First-principles data

| compound | space group | system | functional | remark | incompressibility [GPa] | measured |
|---|---|---|---|---|---|---|
| Zn3Bi2 | Pn-3m | - | PET-OMAD-S (machine-learned potential) | - | 43 | - |
| RuCoAl2 | Fm-3m, cubic | - | PBEsol | - | 206 | - |
| L12 TiAl3 | Pm-3m, cubic | - | r2SCAN | - | 116 | TiAl3 (I4/mmm): bulk modulus = 97 GPa (ultrasonic pulse echo) |
| ordered Ga0.2Al0.8P | R3m, rhombohedral | - | PET-OMat-S (machine-learned potential) | - | 81 | - |
| wurtzite HgTe | P63mc, hexagonal | same cell size and shape as CdTe | PBE | - | 37 | unstrained HgTe (phase not stated): bulk modulus = 47.6 GPa (4 K, adiabatic) |
| PbZnTe2 | R-3m, rhombohedral | - | PBEsol | - | 53 | - |
| TiSi3C4 | P-4m2 | - | MACE-MPA-0 (machine-learned potential) | - | 181 | - |
| Li3Zn2Bi2 | C2/m, monoclinic | - | PET-MAD-S 1.6 (machine-learned potential) | - | 33 | - |
| BAlN2 | P-4m2, tetragonal | - | PBEsol | - | 269 | - |
| Ta3Nb3C2S4 | P-3m1 | - | MACE-MPA-0 (machine-learned potential) | - | 174 | - |
| Sn | P63/mmc, hexagonal | - | GFN1-xTB (tight binding) | - | 58 | Sn (β-Sn (white), I41/amd): bulk modulus = 56.6 GPa (295 K) |
| Ta6CN2 | P312, trigonal | - | PET-MAD-S 1.6 (machine-learned potential) | - | 245 | - |
| TlVC2 | R3m, rhombohedral | - | PET-OMat-S (machine-learned potential) | - | 114 | - |
| Zn6SSe5 | P3m1, trigonal | - | PET-MAD-S 1.6 (machine-learned potential) | - | 63 | - |
| Ru | Fm-3m | - | PET-OMat-S (machine-learned potential) | - | 293 | Ru (P63/mmc): bulk modulus = 320.8 GPa (298 K, isothermal) |
| YTiO3 | Pm-3m, cubic | - | PET-OMat-S (machine-learned potential) | - | 179 | YTiO3 (GdFeO3-type perovskite, Pnma): bulk modulus = 163 GPa (isothermal, from high-pressure compression) |
| NbNi2Zn | P4/mmm, tetragonal | - | PET-OMat-S (machine-learned potential) | - | 166 | - |
| CsCaIBr2 | P4/mmm, tetragonal | - | PET-OMAD-S (machine-learned potential) | - | 20 | - |
| TiO2 | P3221, trigonal | - | rigid-ion Morse (force field) | - | 89 | TiO2 (rutile, P42/mnm): bulk modulus = 213.6 GPa (single crystal, 298 K, isothermal, ultrasonic) |
| Heusler TiCo2Sn | Fm-3m, cubic | - | r2SCAN | - | 172 | - |
| Pb3CdSeTe3 | Pmmm, orthorhombic | - | PBE | - | 44 | - |
| Pt | - | - | PBE | - | 256 | bulk modulus = 274.1 GPa (single crystal, 300 K, inelastic X-ray scattering) |
| ordered Ga0.25Sc0.25Al0.5N | R-3m, rhombohedral | - | PET-OMat-S (machine-learned potential) | - | 219 | - |
| LaB6 | Pm-3m, cubic | - | PBE | - | 174 | bulk modulus = 163.2 GPa (single crystal, 300 K, derived from measured elastic constants, sound velocity) |
| InGaN2 | P3m1 | - | PBEsol | - | 153 | - |
| FeMn2Pt | Pmmm, orthorhombic | - | PET-OMat-S (machine-learned potential) | not the ground state | 169 | - |
| CsKTe | F-43m, cubic | same cell size and shape as CsKSe | LDA | - | 30 | - |
| LuCo2GeSi | I4mm, tetragonal | - | MACE-MPA-0 (machine-learned potential) | - | 141 | - |
| HgZn2STe2 | P3m1, trigonal | - | r2SCAN | - | 50 | - |
| TiNbCoAl5 | P4/mmm, tetragonal | - | SevenNet-l3i5 (machine-learned potential) | - | 124 | - |
| CdZnSSe | P3m1 | on the lattice of HgZnSSe | PBEsol | - | 59 | - |
| VMo2NiSi2 | Pmma, orthorhombic | - | SevenNet-0 (machine-learned potential) | - | 202 | - |